Computed values

* δ-H₂Ti: PBEsol (remark: without LO-TO splitting) ω_max(Γ) 1312 cm^-1
* GeN₂Zn in #166: PBEsol electron band mass 0.43 mₑ
* InN₂Y in #115: PET-OMat-S+D3(BJ) (machine-learned potential) isotropic shear modulus μ (Hill approximation) 31.20 GPa, isotropic Young's modulus in the Voigt–Reuss–Hill (VRH) scheme 85.86 GPa, elastic constant C11 181.4 GPa, elastic constant C12 68.92 GPa, elastic constant C13 102.9 GPa, elastic constant C33 128.8 GPa
* rock salt NSc in #225, P = 1.5 GPa: r2SCAN average volume per atom 11 Å3/atom; vs lab value: NSc (Fm-3m) at ambient pressure: volume 11.46 Å³/atom (diffraction)
* TiNbCu2 in P-6m2: PBEsol c-axis resistivity–mean free path product 11.13 10⁻¹⁶ Ω m²
* ordered K₀.₇₅Li₁.₂₅S in #215: vdW-DF2 average volume per atom 24 Å3/atom
* B₆HfLu₂ in #166: PBE (remark: doubtful: it includes the strain energy of another functional's geometry) E_form -0.8 eV atom⁻¹
* Ba in Im-3m: PBEsol K_0 9 GPa; vs lab value: bulk modulus 10.3 GPa (bcc, 298 K, annealed)